compound; space group; system; functional; result; experiment
Sc3SnO2; P63/mmc; -; SevenNet-l3i5 (machine-learned potential); "shear modulus (Hill average) 58.58 GPa; Young's modulus (Hill average) 151.1 GPa; elastic constant C11 179.7 GPa; elastic constant C12 81.93 GPa; elastic constant C13 88.33 GPa; elastic constant C33 206.3 GPa"; -
SO2; Aea2, no. 41; at 3 GPa; HSE12s; "computed smallest direct gap 5.099 eV; hole mass (harmonic mean over directions) 1.548 m_e"; -
D022 NbPd3; I4/mmm; at 2 GPa; mBEEF; "density of states within about 0.2 eV of the Fermi level 0.429 states/eV per atom; mean Fermi velocity 4.829 10⁵ m/s"; -
kyanite (Al2SiO5); -; -; r²SCAN; computed band gap 6.64 eV; band gap 9.4 eV (kyanite, 300 K, normal-incidence specular reflectance)
Ti2SnN; P6_3/mmc, no. 194; -; AM05; computed band gap 0.00 eV; -
Sc4Po3Te; Pm-3m, no. 221; -; mBEEF; volume 27.2 Å³ per atom; -
PdTe; F-43m, no. 216; -; r²SCAN; volume 26.9 Å³ per atom; PdTe (P63/mmc): volume 21.17 Å³/atom (diffraction)
Ti2TaCu6; P6/mmm; at 4.5 GPa; GGA-PBEsol; density of states within about 0.2 eV of the Fermi level 0.481 states/eV per atom; -
Mg2SiO4; P-3m1, no. 164; -; HSE; volume 10.4 Å³ per atom; Mg2SiO4 (Pnma): volume 10.37 Å³/atom (diffraction)
hcp La; -; -; PBEsol+U; volume 34.5 Å³ per atom; La (Fm-3m): volume 37.03 Å³/atom (diffraction)
V2MoTe6; C2/m, no. 12; +0.75% strain applied along the [100] axis; rVV10; "density of states within about 0.2 eV of the Fermi level 0.447 states/eV per atom; energy relative to the unstrained cell 0.095 meV/atom; uniaxial stress, positive in tension 0.174 GPa"; -
Y2AsSb; P-3m1; -; GGA-PBEsol; "density of states within about 0.4 eV of the Fermi level 0.220 states/eV per atom; energy relative to the P63/mmc order 35.80 meV/atom"; -